Computed values

Q: What does DFT-PBEsol give for V_Sr× in Ag4SrAsSb [R3m] (28 atoms/cell)?
A: The N(E) within ~0.4 eV of EF is 0.222 states/eV per atom.

Task: estimate the DFT (LDA) result for Se_P in lanthanum iron phosphide (LaFe4P12) [Im-3] (substitution level 1/24) (remark: doubtful).
Answer: N(E) within ~0.4 eV of EF 0.171 states/eV per atom

Task: estimate the DFT-PBEsol result for V_C× in Ti2Hf2CN3 [R3m] (32 atoms/cell).
Answer: N(E) within ~0.4 eV of EF 0.355 states/eV per atom

Q: What does DFT-PBEsol give for Al substituting for In (next to 10 Au and 2 Ni) in Ni5Au7AgIn3 [Amm2] (1 in 6)?
A: The N(E) within ~0.4 eV of EF is 0.616 states/eV per atom.

Task: estimate the r2SCAN+rVV10 result for PtSeTe [P3m1].
Answer: N(E) within ~0.4 eV of EF 0.285 states/eV per atom

Task: estimate the revTPSS result for GeScBiSe2Te2 [Pmm2] (remark: doubtful).
Answer: N(E) within ~0.4 eV of EF 0.109 states/eV per atom

Q: What does DFT-PBE give for V_O× (next to 2 Ru and 1 Ti) in titanium ruthenium oxide (TiRuO4) [P-42_1m] (24 atoms/cell)?
A: The N(E) within ~0.4 eV of EF is 0.511 states/eV per atom.

Q: What does PBE+D3(BJ) give for Ta_i× in tantalum tungsten molybdenum sulfide (TaWMo2S8) [Pmm2] (24 atoms/cell)?
A: The N(E) within ~0.4 eV of EF is 0.262 states/eV per atom.

Task: estimate the DFT-PBEsol result for Pt_Fe (site 2 of 3) in Fe5Co2Ni3 intermetallic [P2/m] (Pt doping level: 20%).
Answer: N(E) within ~0.4 eV of EF 0.986 states/eV per atom, degree of spin polarisation around EF -39.48 %, net μ_spin per cell 15.76 μB and largest on-site spin moment 2.711 μB

Q: What does DFT-PBE give for Ni substituting for Cu in RuCu2Al6 [P-3m1] (1 in 8)?
A: The N(E) within ~0.4 eV of EF is 0.390 states/eV per atom.

Task: estimate the LAK result for LuFe2 intermetallic [Fd-3m].
Answer: N(E) within ~0.4 eV of EF 0.653 states/eV per atom, degree of spin polarisation around EF -50.14 % and largest on-site spin moment 2.413 μB
As measured, it has an ordered moment of 1.69 μB (polycrystal, for Fe, 4.2 K, 57Fe spin-echo NMR).

Q: What does DFT-PBE give for Au_Al× (site 2 of 3) in BaTaAu4Al4 intermetallic [P4mm] (30 atoms/cell)?
A: The N(E) within ~0.4 eV of EF is 0.497 states/eV per atom.

Task: estimate the PW91 result for a freestanding sheet of WNbTeS3 (remark: doubtful).
Answer: N(E) within ~0.4 eV of EF 0.509 states/eV per atom

Task: estimate the DFT (LDA) result for Ga_i× in lacunar spinel Nb4GaSe8 (26 atoms/cell).
Answer: N(E) within ~0.4 eV of EF 0.417 states/eV per atom

Task: estimate the DFT-PBE result for Fe_Al (site 3 of 6) in Al3N2P [P3m1] (substitution level 1/18).
Answer: N(E) within ~0.4 eV of EF 0.129 states/eV per atom, degree of spin polarisation around EF -47.28 %, net μ_spin per cell 4.187 μB and largest on-site spin moment 3.319 μB

Task: estimate the DFT (LDA) result for V_Ge× in GeSi2C2Sn [Cm] (36 atoms/cell).
Answer: N(E) within ~0.4 eV of EF 0.116 states/eV per atom

Q: What does DFT-PBE give for Ge substituting for In in half-Heusler LiInSn [F-43m] (1 in 8)?
A: The N(E) within ~0.4 eV of EF is 0.191 states/eV per atom.

Q: What does DFT-r2SCAN give for hafnium zirconium nitride (Hf2Zr3N5) [C2/m]?
A: The N(E) within ~0.4 eV of EF is 0.318 states/eV per atom.

Q: What does DFT-r2SCAN give for V_La× in B1 LaSb (32 atoms/cell)?
A: The N(E) within ~0.4 eV of EF is 0.341 states/eV per atom.

Task: estimate the DFT-r2SCAN result for tungsten molybdenum nitride (WMoN2) [P3m1].
Answer: N(E) within ~0.4 eV of EF 0.657 states/eV per atom

Task: estimate the SCAN result for Li2CdPd [Fm-3m].
Answer: N(E) within ~0.4 eV of EF 0.295 states/eV per atom

Task: estimate the BLYP result for Al_i× in cubic Laves phase Al2Sr (24 atoms/cell).
Answer: N(E) within ~0.4 eV of EF 0.432 states/eV per atom

Q: What does PBE+D3(BJ) give for V_S× in TaSSe [P6_3mc] (24 atoms/cell)?
A: The N(E) within ~0.4 eV of EF is 0.498 states/eV per atom.

Task: estimate the DFT-r2SCAN result for Se_Sb in Ga4Sb3P [P-43m] (Se doping level: 8.33%).
Answer: N(E) within ~0.4 eV of EF 0.169 states/eV per atom